Simulation summary

Ti6Co5Ir [Immm] / HSE / net moment 0.45 μB/atom
Co₈NiAg [P3m1], biaxially strained by +2% in the (112̄0) plane / GGA-PBEsol / net moment 1.38 μB/atom
La2MnPt3As4 [P-4m2], spins alternating (100) planes / HSE / net moment 0.00 μB/atom
Li₄CoSn₂S₇ [C2] / r²SCAN / net moment 0.21 μB/atom
Ta₂Nb₂CrN₅ [P6̄m2] / LAK / net moment 0.12 μB/atom
Fe₂Mn₅ [Immm] / GGA-PBEsol (remark: doubtful) / net moment 0.07 μB/atom
Ba₂PtCoSb₂ [P6̄m2] / optB86b-vdW+SOC / net moment 0.26 μB/atom
CoNi₂Al [P4/mmm], in the unit cell of CoNi₂Ga / r²SCAN+rVV10 / net moment 0.53 μB/atom
Co₂NiSi₂ [P3m1] / OFR2 / net moment 0.28 μB/atom
ScTiCu₄Ga₂ [P4/mmm] / rMS-RPBEl / net moment 0.12 μB/atom
CrF₃ [Pm3̄m] / GGA-PBEsol / net moment 0.75 μB/atom
MoZrTi₂O₈ [P422] / r²SCAN / net moment 0.17 μB/atom
MnCoPd2Ni2 [P2/m], -1.5% uniaxial strain along [010] / r²SCAN / net moment 1.29 μB/atom
UIrAl [P-62m] / HISS / net moment 0.73 μB/atom; vs lab value: net moment 0.32 μB/atom (at a low temperature, by magnetisation measurements, on a single crystal)
Fe₂B₃ [Cmcm] / GGA-PBEsol / net moment 0.42 μB/atom
Hf₄Fe₃Pt [Pmmm] / mBEEF / net moment 0.24 μB/atom